First-principles data

* tetragonal GdCr₂Ge₂ [I4/mmm], with the lattice vectors of NpCr₂Ge₂: r2SCAN+SOC average DOS within approximately ±0.2 eV of the Fermi level 0.395 states/eV per atom, max. atomic spin moment ms 6.809 Bohr magnetons, maximum absolute m_orb over all atomic sites 0.019 Bohr magnetons
* Pt3In [I4/mmm], +0.8% uniaxial strain along [110]: HSE03 V/N 16.3 Å^3/atom; vs expt.: unstrained Pt3In (Pm-3m): volume = 15.86 Å³/atom (diffraction)